Calculated properties

According to MACE-MPA-0 (machine-learned potential), Ge2SiSn in Fmm2 has a ΔE_mix vs. Fmmm SnGe and Fmmm SiGe of 33.96 meV atom⁻¹.
According to HSE06, a (111)-cut slab of SrH2 (strontium dihydride) (thickness of about 10 Å, with substitution of the outermost H by Cl) has a theoretical VBM–CBM gap of 3.08 eV.
According to LDA, Ge3MoSi3W2 in C2 has an atomic volume of 13.8 A^3/atom.
At the PBE level, C3NbZr2 in Immm shows an average nearest-neighbor distance around Nb (CN = 6) of 2.288 Å.
At the LDA level, chloromagnesite (anhydrous magnesium chloride) shows a theoretical smallest direct gap of 4.795 eV. As measured, MgCl2 (R-3m) has a band gap of 9.2 eV.
At the r²SCAN level, the (100) facet of Al4As5Ga in I-4 (9.0 Å thick film) shows an E_vac − E_VBM of 5.08 eV.
At the PBE+D3(BJ) level, 2H ε-gallium monoselenide shows a unit-cell parameter a of 3.781 Å and a unit-cell parameter c of 15.89 Å. In the lab, GaSe (P-6m2) shows a = 3.755 Å.
At the PBEsol level, InGaAl2Sb4 in I-42m shows a polycrystalline P-wave velocity of 4.181 km s⁻¹, a polycrystalline transverse sound velocity of 2.335 km s⁻¹ and a Debye temperature ΘD from the average sound velocity of 248.2 K.
According to PBE, a (10-10)-cut slab of PbSc2 (thickness ≈ 9 Å) has an electron work function of 3.56 eV.
According to r²SCAN, rock-salt zinc monoxide in Fm-3m has an atomic volume of 9.7 A^3/atom. In experiments on ZnO (P63mc), the volume is 11.90 Å³/atom (298 K, diffraction).
At the LDA level, the (101) facet of W2B (tungsten hemiboride) in I4/mcm (7.2 Å thick film) shows an electron work function of 4.34 eV.
At the PBEsol level, a neutral missing Si atom (v_Si) (site 8 of 9) in GeSi9 in R3m (30 atoms per supercell) shows a mean radial displacement of the defect's first coordination shell (positive outward) of -0.571 Å and a maximum host-atom displacement of 2.014 Å.
At the PBE level, the (001) facet of FeSi-type ruthenium monosilicide (7.1 Å thick film) shows an electron work function of 4.69 eV.
According to PBEsol, MnFe4B2Si in I4/mcm has an atomic volume of 9.5 A^3/atom.
According to r²SCAN, a Hf dopant on a Ti site (Hf_Ti) in fluorite-type titanium(II) hydride (1 out of 16) has a unit-cell parameter a of 4.430 Å, an average distance from the dopant site to its 8 nearest neighbors of 1.986 Å and a change in average atomic volume of 1.408 %.
According to HSE06, the (110) facet of S4SnTi in Imma (12.5 Å thick film) has a theoretical smallest direct gap of 1.345 eV.
According to WC, a sheet of Fe2STe in P21/m (1 layer) (remark: doubtful) has a total magnetic moment per atom of 0.23 μB per atom.
According to PBE, the (10-10) facet of MgZn2-type Au2K (5.0 Å thick film) (remark: doubtful) has a N(E) within ~0.2 eV of EF of 0.431 states/eV per atom.
At the LDA level, the (100) facet of Ge3PtSr in I4mm (6.7 Å thick film) (remark: doubtful: it includes the strain energy of another functional's geometry) shows a surface formation energy of 0.97 J m⁻².
At the PET-MAD-S 1.6+D3(BJ) (machine-learned potential) level, a Zr dopant on a Nb site (Zr_Nb) (site 2 of 4) in Nb3Sb4Ta in Cm (1 out of 12) shows a substitution energy E_sub of -1.15 eV.
According to PBE, the (100) facet of AsGa3PSb in Imm2 (8.2 Å thick film) has an electron affinity χ of 4.02 eV.
According to PBE, Sn substituting for Sb in Al2AsSb in R3m (1 in 7) has a unit-cell parameter a of 4.210 Å, a unit-cell parameter c of 20.96 Å, an average distance from the dopant site to its 4 nearest neighbors of 2.633 Å and a change in average atomic volume of -0.035 %.
At the PBEsol level, a neutral missing Ge atom (v_Ge) in Ge2MoSi4W2 in Fmm2 (supercell size: 27 atoms, reference: pure elements) shows an E_form of 1.93 eV.
According to PBEsol, HfO8Ti2Zr in Amm2 (remark: doubtful) has a directionally averaged hole effective mass (harmonic mean) of 1.148 m_0.